First-principles data

We ran GFN1-xTB (tight binding) on ordered GaSb0.25As0.75 [Pm, no. 6] and found that its atomic volume is 25.3 A^3/atom.

When CoCN2 [P63/mmc, no. 194] is calculated with DFT (PBEsol), the atomic volume is 8.5 A^3/atom.

We ran SevenNet-l3i5 (machine-learned potential) on Co4AuGa5 [P4/mmm] and found that its atomic volume is 13.1 A^3/atom.

When NiCo6Fe2Sc3 [R-3m, no. 166] is calculated with PET-OMat-S (machine-learned potential), the atomic volume is 13.3 A^3/atom.

When Ni6CrGe [P4/mmm, no. 123] is calculated with MACE-MPA-0 (machine-learned potential), the atomic volume is 11.3 A^3/atom.

When AlFe3U2 [P63/mmc, no. 194] is calculated with DFT (PBEsol) (remark: doubtful), the atomic volume is 14.2 A^3/atom.

As measured, unstrained Ge (Fd-3m) has a volume of 22.64 Å³/atom (298 K, diffraction). When 4H-Ge [P63/mmc, no. 194] (uniaxial [0001] strain of +2%) is calculated with r2SCAN meta-GGA, the atomic volume is 23.2 A^3/atom.

We ran SevenNet-l3i5 (machine-learned potential) on Tl3Al9N2 [P-3m1, no. 164] and found that its atomic volume is 18.9 A^3/atom.

When Co5Ti [F-43m, no. 216] is calculated with r2SCAN meta-GGA (remark: doubtful), the atomic volume is 11.8 A^3/atom.

We ran DFT (PBEsol) on Mo2TaNbAs6 [Cm] (at 12 GPa) and found that its atomic volume is 16.3 A^3/atom.

We ran r2SCAN meta-GGA on VMnKF6 [P312, no. 149] (under biaxial strain of -2% in the (0001) plane) and found that its atomic volume is 15.7 A^3/atom.

We ran DFT (PBEsol) on MnFeBaP2 [I-4m2, no. 119] and found that its atomic volume is 17.5 A^3/atom.

When Sn3WS3Se5 [Pm, no. 6] is calculated with rev-vdW-DF2, the atomic volume is 24.6 A^3/atom.

We ran r2SCAN meta-GGA on MnFe11Ag4Pd2Ni2 [I4mm] and found that its atomic volume is 13.6 A^3/atom.

When GaMnAg2Se4 [C2, no. 5] is calculated with SevenNet-0 (machine-learned potential), the atomic volume is 25.8 A^3/atom.

When Al3Hf4 [P6/mmm, no. 191] (under biaxial strain of +4.5% in the (0001) plane) is calculated with r2SCAN meta-GGA, the atomic volume is 20.2 A^3/atom.

As measured, CdO (Fm-3m) at ambient pressure has a volume of 12.94 Å³/atom (diffraction). We ran vdW-DF3-opt2 on CdO [P63mc, no. 186] (at p = 16 GPa) and found that its atomic volume is 13.6 A^3/atom.

We ran MACE-MPA-0 (machine-learned potential) on Sc4S2SeTe3 [Imm2, no. 44] and found that its atomic volume is 24.3 A^3/atom.

Experiment gives SnSe (Fm-3m) a volume of 27.27 Å³/atom (diffraction). We ran PET-OMat-S (machine-learned potential) on SnSe [I4/m] and found that its atomic volume is 35.8 A^3/atom.

When Pb7SSe4Te2 [R-3m, no. 166] (uniaxial [11-20] strain of +0.8%) is calculated with PET-OMat-S (machine-learned potential), the atomic volume is 31.1 A^3/atom.

We ran DFT (PBEsol) on KCoBr3 [P63/mmc] (spins alternating (0001) planes) and found that its atomic volume is 26.6 A^3/atom.

Measurements on ZrPbO3 (Amm2) find a volume of 14.36 Å³/atom (diffraction). When ZrPbO3 [Amm2, no. 38] is calculated with r2SCAN meta-GGA, the atomic volume is 14.7 A^3/atom.

We ran SevenNet-l3i5+D3(BJ) (machine-learned potential) on Bi4Cu2Mg2Ba3 [P-3m1, no. 164] and found that its atomic volume is 31.5 A^3/atom.

In experiments on C7H8O (P21), the volume is 9.56 Å³/atom (210 K, diffraction). When C7H8O [P21, no. 4] is calculated with MACE-MPA-0+D3(BJ) (machine-learned potential), the atomic volume is 9.5 A^3/atom.

Measurements on Pt3Nb (P21/m) at ambient pressure find a volume of 15.35 Å³/atom (diffraction). When β-Pt3Nb (at p = 5 GPa) is calculated with PET-OMAD-S (machine-learned potential), the atomic volume is 15.1 A^3/atom.

We ran rev-vdW-DF2 on Pt2SnSe6 [C2/m, no. 12] and found that its atomic volume is 23.5 A^3/atom.

We ran DFT-LDA on Pb2HfSrO6 [F-43m, no. 216] and found that its atomic volume is 14.0 A^3/atom.

When HgK2Se2 [C2/m, no. 12] is calculated with r2SCAN+D4, the atomic volume is 36.5 A^3/atom.

When Ni2Si (P63/mmc) is measured, the volume is 10.51 Å³/atom (diffraction). We ran SevenNet-0 (machine-learned potential) on theta-Ni2Si [P63/mmc, no. 194] and found that its atomic volume is 10.9 A^3/atom.

When Hf2Ti2SnS10 [C2/m] (at 6 GPa) is calculated with CHGNet 0.3.0+D3(BJ) (machine-learned potential), the atomic volume is 18.3 A^3/atom.

We ran r2SCAN meta-GGA on Cu4KRbCl4I2 [Pm, no. 6] (under biaxial strain of +4.5% in the (100) plane) and found that its atomic volume is 27.2 A^3/atom.

We ran r2SCAN meta-GGA on Y2La4Ge3Se3 [C2/m, no. 12] and found that its atomic volume is 28.5 A^3/atom.